Compound	Space group	System	experiment	Theory	V/N [A^3/atom]
L12 Al3Sc	Pm-3m, cubic	(110) plane strained biaxially by -4.5%	-	DFT (PBEsol)	15.8
O2Ru	P42/mnm, tetragonal	at 3 GPa	O2Ru (P42/mnm) at ambient pressure: volume = 10.46 Å³/atom (diffraction)	DFT (PBEsol)	10.2
zinc-blende GaAs	F-43m	-	volume = 22.59 Å³/atom (diffraction)	DFT-LDA	22.2
ZnTe	F-43m	-1% biaxial strain in the (001) plane	unstrained ZnTe (F-43m): volume = 28.22 Å³/atom (diffraction)	DFT (PBEsol)	27.6